We ran r2SCAN+SOC on tungsten [Pm-3n, No. 223] (+1% uniaxial deformation along [110]) and found that its density of states within about 0.2 eV of the Fermi level is 0.334 states/eV per atom, its energy relative to the unstrained cell is 1.633 meV/atom and its uniaxial stress, positive in tension is 3.197 GPa.
When InCuCd₂S₄ [I-42m, No. 121] is calculated with DFT (PBEsol) (remark: without LO-TO splitting), the top optical phonon is 304 cm-1.
When Cd₆S₅Se [P31m, No. 157] is calculated with Stillinger-Weber (force field), the bulk modulus is 60 GPa.
We ran DFT (PBEsol) on NiPtCo₂Cu₂ [P4/mmm, No. 123] ((001) biaxial strain, ε = -0.5%) (remark: without LO-TO splitting) and found that its top optical phonon is 281 cm-1.
In the lab, unstrained TiNi (P21/m) shows a volume of 13.64 Å³/atom (diffraction). We ran MACE-MPA-0 (machine-learned potential) on base-centered orthorhombic (BCO) TiNi ((001) biaxial strain, ε = -1%) and found that its volume is 13.7 Å³/atom.
We ran DFT (PBEsol) on AlPOSe₃ [P1, No. 1] and found that its elastic Debye temperature is 238.7 K.
When Cu2STe [P-4m2] (+2.4% biaxial strain in the (100) plane) is calculated with r2SCAN meta-GGA, the theoretical band gap is 0.00 eV.
We ran LDA (VWN) on Ag₃Pd₅ [Cmmm, No. 65] (uniaxial [010] strain of +1.6%, laterally clamped) and found that its density of states within about 0.2 eV of the Fermi level is 0.863 states/eV per atom.